At the HSE06 level, LaYRu$_2$Si$_2$ [P4mm, tetragonal] shows a calculated band gap E$_g$ of 0.00 eV.
At the SOGGA11-X level, KIrS$_2$ [R3m, rhombohedral] (under uniaxial strain of -1.5% in the [0001] direction) shows a calculated band gap E$_g$ of 4.40 eV.
According to HSE06, Na2Ga2O2SSe [Pm] (-2% biaxial strain in the (001) plane) has a calculated band gap E$_g$ of 3.49 eV.
At the HSE06 level, Ti$_2$CN [Cmc2$_1$, orthorhombic] shows a calculated band gap E$_g$ of 0.00 eV.
According to r2SCAN, La4S2TeSeH4 [C2/m] (+0.75% biaxial strain in the (010) plane) has a calculated band gap E$_g$ of 2.36 eV.
According to PBEsol, NiWO$_4$ [P2/c, monoclinic] (remark: not the ground state) has a calculated band gap E$_g$ of 0.37 eV. In the lab, NiWO4 (P2/c) shows a band gap of 2.97 eV (wolframite).
According to PBEsol, Sr$_4$Mg$_4$Si$_3$Ge [Pm, monoclinic] has a calculated band gap E$_g$ of 0.00 eV.
According to HSE06, SrTaO3 [P4/mbm] has a calculated band gap E$_g$ of 0.00 eV.
At the HSE06 level, TiGeAs [P4/nmm, tetragonal] shows a calculated band gap E$_g$ of 0.00 eV.
At the PBEsol level, 8H-SiC (under uniaxial strain of -1.5% in the [1$\bar{1}$00] direction) shows a calculated band gap E$_g$ of 1.45 eV. When unstrained SiC (8H, P63mc) is measured, the band gap is 2.86 eV (indirect, exciton gap).
According to DD-RSH-CAM, Mg8SeSTe6 [Pm] has a calculated band gap E$_g$ of 3.79 eV.
According to r2SCAN, Cu2CdSnS4 [I-4] has a calculated band gap E$_g$ of 0.25 eV. Measurements on Cu2CdSnS4 (stannite, I-42m) find a band gap of 1.29 eV (direct).
At the HSE12 level, PtCu [P6$_3$/mmc, hexagonal] shows a calculated band gap E$_g$ of 0.00 eV.
According to evGW0@r2SCAN, Na8SeS3 [Pm-3m] has a calculated band gap E$_g$ of 4.45 eV.
At the r2SCAN level, HfV$_2$Rh$_9$ [P$\bar{3}$m1, trigonal] (under biaxial strain of -0.8% in the (0001) plane) shows a calculated band gap E$_g$ of 0.00 eV.
According to r2SCAN, half-Heusler TaFeSb [F$\bar{4}$3m, cubic] ((111)-plane biaxial strain: +2.4%, cell clamped out of plane) has a calculated band gap E$_g$ of 1.03 eV. In experiments on unstrained TaFeSb (F-43m), the band gap is 0.53 eV (room-temperature FTIR reflectance).